At the HSE06 level, Pb2SrS3 [P-3m1] shows a theoretical electronic band gap of 1.79 eV.
Measurements on GaP (F-43m) find a band gap of 2.27 eV. According to SCAN, GaP [I4mm] has a theoretical electronic band gap of 0.00 eV.
According to HSE06, NiRh2 [Immm] has a theoretical electronic band gap of 0.00 eV.
At the M06-HF level, NaAlTe2 [I4/mcm] shows a theoretical electronic band gap of 6.64 eV.
At the LDA level, LaAuSe2 [C2/m] (biaxially strained by -2% in the (001) plane) shows a theoretical electronic band gap of 0.63 eV.
Experiment gives TeO2 (P41212) an optical gap of 3.75 eV (α). At the r2SCAN level, alpha-TeO2 shows a theoretical electronic band gap of 3.43 eV.
Measurements on Cd0.5Ca0.5O (alloy, Fm-3m) find an optical gap of 2.83 eV. According to HLE16, CaCdO2 [R-3m] has a theoretical electronic band gap of 3.15 eV.
According to HSE06, AlBAs2 [P-4m2] (+0.75% biaxial strain in the (001) plane) has a theoretical electronic band gap of 1.19 eV.